When PbBi<sub>2</sub>Ta<sub>2</sub>O<sub>9</sub> (space group Cmcm) is calculated with r²SCAN, the band gap pressure coefficient is -12.6 meV/GPa, the computed bandgap volume deformation potential α<sub>V</sub> is 1.27 eV, the computed derivative of the smallest direct gap with respect to ln V is -1.19 eV and the modulus of hydrostatic compression is 101 GPa.
We ran r²SCAN+rVV10 on N2TeSe2 (space group C2/m) and found that its band gap pressure coefficient is 55.1 meV/GPa, its computed bandgap volume deformation potential α<sub>V</sub> is -0.50 eV, its computed derivative of the smallest direct gap with respect to ln V is 0.22 eV and its modulus of hydrostatic compression is 9.0 GPa.
When CePdBi (space group F-43m) is calculated with r²SCAN+rVV10, the band gap pressure coefficient is -34.0 meV/GPa, the computed bandgap volume deformation potential α<sub>V</sub> is 2.75 eV, the computed derivative of the smallest direct gap with respect to ln V is 2.64 eV, the logarithmic volume derivative of the magnetic moment is 0.32 and the modulus of hydrostatic compression is 80.8 GPa.
We ran r²SCAN+U on Ba2MgMo4O10(SeO3)4 (space group P1) and found that its band gap pressure coefficient is 8.8 meV/GPa, its computed bandgap volume deformation potential α<sub>V</sub> is -0.38 eV, its computed derivative of the smallest direct gap with respect to ln V is -0.27 eV, its logarithmic volume derivative of the magnetic moment is 0.05 and its modulus of hydrostatic compression is 42.8 GPa.
We ran r²SCAN on Cu2InGaSe4 (space group I-4) and found that its band gap pressure coefficient is 55.7 meV/GPa, its computed bandgap volume deformation potential α<sub>V</sub> is -3.63 eV, its computed derivative of the smallest direct gap with respect to ln V is -3.63 eV and its modulus of hydrostatic compression is 65.3 GPa.
When SrCaMnF<sub>6</sub> (space group P312) is calculated with r²SCAN+U, the band gap pressure coefficient is -15.6 meV/GPa, the computed bandgap volume deformation potential α<sub>V</sub> is 0.93 eV, the computed derivative of the smallest direct gap with respect to ln V is 0.46 eV, the logarithmic volume derivative of the magnetic moment is 0.00 and the modulus of hydrostatic compression is 59.6 GPa.
We ran r²SCAN+U on orthorhombic perovskite NdCoO<sub>3</sub> (remark: 4f levels left out) and found that its band gap pressure coefficient is -0.7 meV/GPa, its computed bandgap volume deformation potential α<sub>V</sub> is 0.15 eV, its computed derivative of the smallest direct gap with respect to ln V is 0.15 eV and its modulus of hydrostatic compression is 197 GPa. When it is measured, the bulk modulus is 165 GPa (295 K, lattice parameters under high pressure).
We ran r²SCAN+U on MgCr<sub>3</sub>(SO<sub>4</sub>)<sub>6</sub> (space group R3) and found that its band gap pressure coefficient is 2.1 meV/GPa, its computed bandgap volume deformation potential α<sub>V</sub> is -0.12 eV, its computed derivative of the smallest direct gap with respect to ln V is -0.40 eV, its logarithmic volume derivative of the magnetic moment is 0.21 and its modulus of hydrostatic compression is 55.0 GPa.